Simulation summary

formula & space group & system & functional & remark & result & experiment \\
\hline
Sm$_3$Au$_3$Bi$_4$ & I$\bar{4}$3d & - & HSE06 & - & mean atomic volume 26.3 A^3/atom & - \\
monoclinic Fe$_4$Al$_{13}$ & - & - & r²SCAN & - & ρ$_{calc}$ 3.98 g/cc; energy above the lowest-energy combination of other phases -10 meV/atom; atomisation energy per atom 4.07 eV per atom; density of states at the Fermi level 0.21 per eV per atom & density = 3.8415 g/cm³ (monoclinic, single crystal, X-ray) \\
Y$_3$MgO & Pm$\bar{3}$m & - & r²SCAN & - & E$_{form}$ -1.31 eV per atom & - \\
Cd$_2$PI & I$\bar{4}$2d & - & r²SCAN & - & mean atomic volume 32.2 A^3/atom & - \\
CaO & P63/mmc & - & r2SCAN+rVV10 & - & ρ$_{calc}$ 2.87 g/cc; energy above the lowest-energy combination of other phases 121 meV/atom; atomisation energy per atom 5.69 eV per atom & CaO (Fm-3m): cohesive energy = 1062.5 kJ/mol (298 K, enthalpy of atomisation at 298.15 K); CaO (cubic, Fm-3m): density = 3.4 g/cm³ (293 K) \\
Cs$_2$PbO$_3$ & Cmcm & - & r²SCAN & - & incompressibility 42 GPa & - \\
RuAgSn$_4$ & I4/mcm & - & r2SCAN+rVV10 & - & incompressibility 97 GPa & - \\
L21 Ni$_2$TaGa(3 3 1) & - & without spin polarization & r²SCAN & - & specific surface energy 2.15 J/m^2 & - \\
CuAl2-type Ta2Ni & I4/mcm & - & r2SCAN, for the best-conducting or the mean polarisation & above a zero of ε1 at 1.19 eV that is too damped to count & lowest plasmon resonance energy (max-conductivity or avg. polarization) 9.02 eV & - \\
Sc4ZnAl3 & Im-3m & (100) surface & r²SCAN & - & specific surface energy 1.64 J/m^2 & - \\
rock-salt lanthanum monoselenide & Fm$\bar{3}$m & - & PBEsol & - & mean atomic volume 27.3 A^3/atom & volume = 27.60 Å³/atom (diffraction) \\
YVO3 & Pnma & - & r2SCAN+rVV10 & the magnetic order is undecided & largest atomic magnetic moment 1.50 μ_B; net magnetization 0.42 T & ordered moment = 1.72 μB (low-temperature perovskite phase (below 75 K), single crystal, for V, neutron diffraction magnetic refinement) \\
Rb$_2$NaCuF$_6$ & Fm$\bar{3}$m & temperature: 300 & Boltzmann equation in the hybrid HSE06 & without scattering by spins & direction-averaged lattice thermal conductivity κ$_{lat}$ at 300 K from the HSE06 phonon BTE 2.00 W m⁻¹ K⁻¹; smallest principal value of the HSE06 BTE lattice thermal conductivity tensor at 300 K 2.00 W m⁻¹ K⁻¹; ratio of largest to smallest principal lattice thermal conductivity at 300 K from the phonon Boltzmann equation at the HSE06 level 1.00 & - \\
LuZnPO & R$\bar{3}$m & - & r²SCAN & - & mean atomic volume 15.8 A^3/atom & - \\
CoPt$_2$Al$_4$ & R$\bar{3}$m & wavelength: 633, thickness: 10 & PBEsol & - & CIE 1976 colour parameter b* 6; CIELAB chroma 8; solar absorptance α$_s$ (flat surface) 42 %; luminous transmittance in daylight (10 nm film) 25 %; hyperbolic window width ΔE 0.00 eV; 633 nm reflectivity contrast between light polarizations 2 points & - \\
CsAuTe & Pmma & carriers: electrons & a thermal average over PBEsol's bands (fitted to HSE06's, with spin-orbit coupling) & - & n-type conductivity effective mass from HSE06 bands 0.327 m₀ & - \\
ScTi$_2$N$_2$ & R$\bar{3}$m & spin-orbit: if heavy & phonons alone in r2SCAN, at 300 K & - & phonon-limited electrical resistivity at 300 K 38.16 μΩ-cm; electron mean free path λ at 300 K (r2SCAN, with any SOC correction) 5.1 nm & - \\
B2 ScAl & - & - & r²SCAN & - & lowest principal value of ρ$_e$-ph at 300 K from r2SCAN with any correction for spin-orbit interaction 14.64 μΩ-cm & - \\
K2GeAs2 & Ibam & (010) surface & r2SCAN+rVV10 & - & specific surface energy 0.27 J/m^2 & - \\
orthorhombic Ti$_3$Sn & - & - & PBEsol & - & net spin moment 0.00 Bohr magnetons per atom & - \\
KCuZrTe$_3$(0 1 0) & Cmcm & - & r²SCAN & - & E$_{vac}$ − E$_F$ 1.97 eV & - \\
CuPtSbS$_3$ & P2$_1$2$_1$2$_1$ & - & r²SCAN & - & mean atomic volume 19.7 A^3/atom & - \\
Sb$_4$Se$_3$S$_3$ & P2$_1$/m & - & full matrix elements in PBEsol, on HSE06's bands & - & hole mobility calculated with full matrix elements 15 cm²/(V s) & - \\
yttrium borate (YBO$_3$) & Cmcm & (0 1 0) surface plane & r²SCAN & - & specific surface energy 0.97 J/m^2 & - \\
MnGe$_2$Se$_4$ & Pnma & - & r²SCAN & - & net spin moment 0.00 Bohr magnetons per atom & - \\
Cu$_2$FeGeSe$_4$ & Pmn2$_1$ & - & r²SCAN & - & E$_{form}$ -0.32 eV per atom & - \\
Sn$_3$S$_4$ & C2/m & - & r2SCAN+rVV10 & - & ρ$_{calc}$ 4.74 g/cc; energy above the lowest-energy combination of other phases 90 meV/atom; atomisation energy per atom 3.65 eV per atom & - \\
KCu2NbSe4 & Ama2 & - & DD-RSH-CAM with spin-orbit coupling & - & calculated difference between the lowest direct and fundamental band gaps (E$_{dir}$ − E$_g$) in DD-RSH-CAM 0.05 eV & - \\
Li4MgPd6Ag4Si16 & F-43m & (210) surface & r²SCAN & perhaps lowered by a distortion & specific surface energy 0.99 J/m^2 & - \\
TmCoGe & Pnma & - & r²SCAN & - & lowest Grüneisen coefficient of Brillouin-zone-centre vibrations with frequencies exceeding 50 cm⁻¹ 0.61; Grüneisen parameter γ of the highest Γ-point mode 1.53; pressure derivative of the highest zone-centre vibrational frequency 3.60 cm⁻¹ per GPa; frequency of the highest optical mode at q = 0 neglecting LO–TO splitting 242 cm⁻¹; pressure-induced shift rate of the highest-frequency Raman peak 3.60 cm⁻¹ per GPa; B (hydrostatic compression) 103 GPa & - \\
Sc$_4$Sb$_3$S & Cmmm & - & PBEsol & - & mean atomic volume 22.6 A^3/atom & - \\
In$_4$Sb$_3$Se(1 1 1) & I$\bar{4}$2m & - & r2SCAN+rVV10 & - & specific surface energy 0.41 J/m^2 & - \\